| Crystal | Symmetry | Case | Theory | Remark | Result | experimental value |
|---|---|---|---|---|---|---|
| MoGeSi | I4mm | (1 1 0) face, 4.6-Å-thick slab | PBE | - | work function 4.21 eV | - |
| 1T-PtSe2 | P-3m1 | sheet, 1 layer | MACE-MPA-0 (machine-learned potential) | doubtful: it includes the strain energy of another functional's geometry | formation energy -0.36 eV per atom | - |
| Mg4CdCuO6 | P2/m | N_O (site 1 of 4), dopant: N, 4.17% | PW91 | doubtful | net spin moment of the cell 5 μB | - |
| Zr3GeO8 | I-42m | - | PBE | - | theoretical widest gap near the Fermi level 4.082 eV; theoretical gap between filled and empty levels 4.082 eV | - |
| BaCaTi2O6 | P4/mmm | - | HSE06 | - | theoretical band gap 3.22 eV | - |
| TiMoS2Se2 | P-6m2 | N substituting for S, 1 in 8 | optB88-vdW | - | density of states within about 0.4 eV of the Fermi level 0.219 states/eV per atom | - |
| HfTaTi2Ge4Si4 | C222 | - | SCAN | doubtful: it includes the strain energy of another functional's geometry | formation energy -0.43 eV per atom | - |
| rock-salt AgCl | - | (0 0 1) face, 10.9-Å-thick slab | r2SCAN | - | electron affinity 4.15 eV | AgCl (Fm-3m): electron affinity 3 eV |
| W2Mo2Se7Te | P3m1 | neutral W vacancy (site 2 of 2), 36-atom cell, from the pure elements | rev-vdW-DF2 | doubtful: it includes the strain energy of another functional's geometry | formation energy 4.48 eV | - |
| cubic perovskite YAlO3 | - | - | PBEsol | - | volume 9.9 Å³ per atom | YAlO3 (P63/mmc): volume 12.34 Å³/atom (diffraction) |
| SrAlSi | P-6m2 | (11-20) face, 10.6-Å-thick slab | PBEsol | - | density of states within about 0.2 eV of the Fermi level 0.439 states/eV per atom | - |
| YScTa2O8 | P2 | W_Ta (site 1 of 2), 1 of 4 replaced | optB88-vdW | - | net spin moment of the cell 1 μB; largest spin moment on one atom 0.644 μB | - |
| ZrNbC2 | R-3m | - | PET-MAD-S 1.6 (machine-learned potential) | - | volume 12.0 Å³ per atom | - |
| ordered GaS0.5Se0.5 | - | two-dimensional (2D) nanosheet | HSE06 | doubtful | ionization energy 6.62 eV | - |
| C15 CaIr2 | Fd-3m | neutral Ir_Ca, 24 atoms per supercell | PBE | - | density of states within about 0.4 eV of the Fermi level 0.946 states/eV per atom | - |
| PdNiSeTe | P3m1 | - | PBE | - | lattice constant a 3.972 Å; lattice constant c 5.537 Å; density 8.159 g/cm³; mean distance to the nearest neighbour 2.615 Å; shortest distance between two atoms 2.565 Å | - |
| Cs3CoF6 | Fm-3m | (1 1 0) face, 6.8-Å-thick slab | r2SCAN | not the ground state | electron affinity 3.90 eV | - |
| NiSi2 | Fm-3m | Pt_Ni, 1 of 8 replaced | r2SCAN | - | density of states within about 0.4 eV of the Fermi level 0.265 states/eV per atom | - |
| KAgHN | R3m | - | r2SCAN | doubtful: it includes the strain energy of another functional's geometry | energy of mixing from K2HN and Ag2HN in the R3m structure -98.33 meV/atom | - |
| Mg2SnZnO4 | P4/mmm | - | PBEsol | doubtful: the cell and its end members may not have kept one structure | energy of mixing from Mg3ZnO4 and Sn3ZnO4 in the Pm-3m structure 189.0 meV/atom | - |
| Ti3WAl8 | Amm2 | neutral Al_Ti (site 3 of 3), 36 atoms per supercell | LDA | - | density of states within about 0.4 eV of the Fermi level 0.536 states/eV per atom | - |
| PbSbO2Br | I4mm | neutral Va_Sb, 25 atoms per supercell | PBE | - | mean outward shift of the defect site's first shell of neighbours 0.436 Å; largest shift of a host atom 0.445 Å | - |
| B3SbAs2 | Imm2 | (0 1 0) face, 15.7-Å-thick slab | HSEsol | - | electron affinity 4.58 eV | - |
| rock-salt CsF | Fm-3m | neutral Va_F, F-rich environment, 32 atoms per supercell | LDA | doubtful: it includes the strain energy of another functional's geometry | formation energy 6.39 eV | - |